Simulation summary

AgCu2I3 (Cmme) by r2SCAN+rVV10 -> formation energy per atom -0.19 eV/atom
tetragonal GeTe2 (I-42d) by HSE06 -> theoretical VBM–CBM gap 0.79 eV; vs expt.: GeTe2 (phase not stated): optical gap = 0.84 eV (film, annealed at 80 °C, partly crystallised, Tauc plot)
rhombohedral ordered CoI0.75Br2.25 (R32) by r2SCAN+rVV10 -> magnetic moment per atom 0.00 Bohr magnetons per atom
Na3AgCu2O6 (P-1) by r2SCAN+rVV10 -> density 4.75 g cm⁻³, energy relative to the most stable decomposition products 15 meV/atom, atomization energy per atom 3.72 eV/atom
orthorhombic NaMn2CuAs2 (Amm2) by r2SCAN -> largest atom-resolved magnetic moment 3.95 μ_B, magnetization 0.00 T, energy advantage of parallel spin alignment over the best alternative arrangement -422 meV per magnetic atom
hexagonal Fe3B (P6322) by r2SCAN -> magnetic moment per atom 1.86 Bohr magnetons per atom
SrTa2O6 (Pbcn) by r2SCAN+rVV10 -> magnetic moment per atom 0.00 Bohr magnetons per atom
B2 CsCl by r2SCAN+rVV10 -> formation energy per atom -2.34 eV/atom; vs expt.: formation enthalpy = -438 kJ/mol (298 K)
stannite-type CuZn2InS4 by HSE06 -> magnetic moment per atom 0.00 Bohr magnetons per atom
hexagonal Na6MnO4 (P63mc) by r2SCAN -> density 2.89 g cm⁻³, energy relative to the most stable decomposition products 34 meV/atom, atomization energy per atom 3.39 eV/atom
monoclinic LiAg3Ru2O6 (C2/m) by PBE -> atomic volume 12.7 Å³ per atom; vs expt.: volume = 12.36 Å³/atom (298 K, diffraction)
orthorhombic Sr7Co2O10 (Imm2) by r2SCAN (remark: the magnetic order is undecided) -> magnetic moment per atom 0.16 Bohr magnetons per atom
monoclinic AuTa2S6 (C2/m) by rev-vdW-DF2 -> formation energy per atom -0.78 eV/atom
monoclinic Cs2Mo3O10 (C2/c) by HSE06 -> formation energy per atom -2.06 eV/atom; vs expt.: formation enthalpy = -2.125 eV/atom (monoclinic, powder, 298.15 K, solution calorimetry)
(111)-oriented cubic HfRh3B surface (Pm-3m) by r2SCAN -> surface energy per unit area 2.34 J m⁻²
B2 TiOs (Pm-3m) by r2SCAN -> atomic volume 14.6 Å³ per atom; vs expt.: volume = 14.61 Å³/atom (diffraction)
tetragonal Nd2ReO5 (I4/m) by r2SCAN (remark: 4f moments left out) -> magnetic moment per atom 0.00 Bohr magnetons per atom
tetragonal CsCuMgTe2 (I-4m2) by PBE -> density 4.87 g cm⁻³, energy relative to the most stable decomposition products -42 meV/atom, atomization energy per atom 2.87 eV/atom
cubic ScHfNi2 (Fm-3m) by r2SCAN -> formation energy per atom -0.43 eV/atom
CaCO3 (P-62c) by HSE06 -> atomic volume 12.7 Å³ per atom; vs expt.: CaCO3 (R-3c): volume = 12.27 Å³/atom (diffraction)
MnP2O7 (P21) by r2SCAN+rVV10 -> largest atom-resolved magnetic moment 2.45 μ_B, magnetization 0.00 T, energy advantage of parallel spin alignment over the best alternative arrangement -5 meV per magnetic atom
cubic Rb (Fm-3m) by r2SCAN -> formation energy per atom 0.00 eV/atom
triclinic RbFe2OCl5 (P-1) by r2SCAN+U -> density 2.68 g cm⁻³, energy relative to the most stable decomposition products 27 meV/atom
hexagonal LiBaSb (P63/mmc) by HSE06 -> theoretical minimum vertical gap between the valence and conduction bands 1.46 eV